Simulation summary

tetragonal CrNbO₄ [I4₁md, No. 109] by r²SCAN+U → maximum local magnetic moment 2.41 μ_B, saturation magnetization 0.00 T, energy advantage of parallel spin alignment over the best alternative arrangement -1 meV per magnetic atom
tetragonal Ti₃Mn₂Rh [P4/mmm, No. 123] by DFT-r2SCAN → maximum local magnetic moment 1.09 μ_B, saturation magnetization 0.09 T, absolute value of the spin polarization at E_F 64 %
orthorhombic FeIr₅ [Cmmm, No. 65] by r²SCAN+rVV10 → maximum local magnetic moment 3.16 μ_B, saturation magnetization 0.00 T, absolute value of the spin polarization at E_F 0.00 %, energy advantage of parallel spin alignment over the best alternative arrangement -106 meV per magnetic atom
monoclinic ZrVO₄ [P2/c, No. 13] by r²SCAN+U → maximum local magnetic moment 0.77 μ_B, saturation magnetization 0.00 T, energy advantage of parallel spin alignment over the best alternative arrangement -1.2 meV per magnetic atom
polar corundum FeGaO₃ by DFT-HSE06 → maximum local magnetic moment 3.97 μ_B, saturation magnetization 0.00 T, energy advantage of parallel spin alignment over the best alternative arrangement -142 meV per magnetic atom; vs measured: FeGaO3 (Pna21): ordered moment 4.5 μB (for Fe, Fe2 site); FeGaO3 (orthorhombic Pc2_1n, Pna21): saturation moment per atom 0.09 μB (ceramic, 5 K, vibrating sample magnetometry)
tetragonal K₂NaVOF₅ [I4mm, No. 107] by r²SCAN+U (remark: the magnetic order is undecided) → maximum local magnetic moment 0.74 μ_B, saturation magnetization 0.08 T, energy advantage of parallel spin alignment over the best alternative arrangement 0.0 meV per magnetic atom
fcc Fe by DFT-r2SCAN → maximum local magnetic moment 2.93 μ_B, saturation magnetization 2.70 T, absolute value of the spin polarization at E_F 65.4 %, energy advantage of parallel spin alignment over the best alternative arrangement 296 meV per magnetic atom; vs measured: ordered moment 0.7 μB (γ (fcc), for Fe, approximate, metastable γ-Fe at low temperature); Fe (fcc, Fm-3m): saturation moment per atom 2.5 μB (film, metastable fcc, epitaxial, high-spin, lattice constant 3.65 A)
CuZnMo2O8 [P1] by r²SCAN+U (remark: the magnetic order is undecided) → maximum local magnetic moment 0.77 μ_B, saturation magnetization 0.07 T, energy advantage of parallel spin alignment over the best alternative arrangement 0.0 meV per magnetic atom
MnGeO₃ ilmenite by r²SCAN+U → maximum local magnetic moment 4.16 μ_B, saturation magnetization 0.00 T, energy advantage of parallel spin alignment over the best alternative arrangement -41 meV per magnetic atom; vs measured: ordered moment 4.6 μB (for Mn, at 4.2 K, by neutron diffraction, on a powder)
orthorhombic ThFe₂Co₃ [Cmmm, No. 65] by DFT-r2SCAN → maximum local magnetic moment 2.75 μ_B, saturation magnetization 1.18 T, absolute value of the spin polarization at E_F 62 %, energy advantage of parallel spin alignment over the best alternative arrangement 62 meV per magnetic atom
tetragonal Mn₃Fe₃Ga₂ [P-4m2, No. 115] by DFT-r2SCAN → maximum local magnetic moment 3.55 μ_B, saturation magnetization 0.82 T, absolute value of the spin polarization at E_F 32 %, energy advantage of parallel spin alignment over the best alternative arrangement -39 meV per magnetic atom
monoclinic Y₄Co₄Ga [C2/m, No. 12] by DFT-r2SCAN (remark: the magnetic order is undecided) → maximum local magnetic moment 1.39 μ_B, saturation magnetization 0.22 T, absolute value of the spin polarization at E_F 3 %, energy advantage of parallel spin alignment over the best alternative arrangement 0.0 meV per magnetic atom
LaCoO3 [C2/c] by DFT-HSE06 → maximum local magnetic moment 3.02 μ_B, saturation magnetization 0.41 T; vs measured: LaCoO3 (phase not stated): saturation moment per atom 0.14 μB (film, 10 K, epitaxially strained on LSAT(111))
orthorhombic Y₅Sn₂Bi₂ [Cmce, No. 64] by r²SCAN+rVV10 (remark: the magnetic order is undecided) → maximum local magnetic moment 0.10 μ_B, saturation magnetization 0.05 T, absolute value of the spin polarization at E_F 60 %, energy advantage of parallel spin alignment over the best alternative arrangement 3 meV per magnetic atom
monoclinic Sr₂Ru₃O₈ [C2/m, No. 12] by r²SCAN+U → maximum local magnetic moment 1.21 μ_B, saturation magnetization 0.00 T, energy advantage of parallel spin alignment over the best alternative arrangement -49 meV per magnetic atom
ludwigite-type Cu₂FeO₂(BO₃) by r²SCAN+U → maximum local magnetic moment 3.99 μ_B, saturation magnetization 0.00 T, energy advantage of parallel spin alignment over the best alternative arrangement -51 meV per magnetic atom
gamma-Ti₃O₅ [C2/c, No. 15] by r²SCAN+U (remark: the magnetic order is undecided) → maximum local magnetic moment 0.61 μ_B, saturation magnetization 0.27 T, energy advantage of parallel spin alignment over the best alternative arrangement 1 meV per magnetic atom
orthorhombic Pr₂Co₂SnC [Immm, No. 71] by DFT-r2SCAN (remark: 4f moments left out) → maximum local magnetic moment 0.88 μ_B, saturation magnetization 0.00 T, absolute value of the spin polarization at E_F 0.00 %, energy advantage of parallel spin alignment over the best alternative arrangement -22 meV per magnetic atom
monoclinic KEu₂Cl₇ [P2₁/c, No. 14] by DFT-HSE06 (remark: the magnetic order is undecided) → maximum local magnetic moment 6.02 μ_B, saturation magnetization 0.46 T, energy advantage of parallel spin alignment over the best alternative arrangement 0.0 meV per magnetic atom
cubic TiFeSb [F-43m, No. 216] by DFT-r2SCAN → maximum local magnetic moment 2.04 μ_B, saturation magnetization 0.21 T, absolute value of the spin polarization at E_F 84 %
orthorhombic Ti₂VO₅ [Cmcm, No. 63] by r²SCAN+U (remark: the magnetic order is undecided) → maximum local magnetic moment 1.78 μ_B, energy advantage of parallel spin alignment over the best alternative arrangement 4 meV per magnetic atom
Mn3CoGe4 [R3] by DFT-r2SCAN → maximum local magnetic moment 2.88 μ_B, saturation magnetization 0.90 T, absolute value of the spin polarization at E_F 8 %, energy advantage of parallel spin alignment over the best alternative arrangement 18 meV per magnetic atom
MgZnFe4O8 [F-43m] by r²SCAN+U → maximum local magnetic moment 4.02 μ_B, saturation magnetization 0.00 T, energy advantage of parallel spin alignment over the best alternative arrangement -6 meV per magnetic atom; vs measured: Mg0.5Zn0.5Fe2O4 (alloy, Fd-3m): saturation magnetisation 0.35 T (ceramic)
Fe9Co2 [C2/m] by DFT-r2SCAN → maximum local magnetic moment 2.84 μ_B, saturation magnetization 2.52 T, absolute value of the spin polarization at E_F 50 %, energy advantage of parallel spin alignment over the best alternative arrangement 129 meV per magnetic atom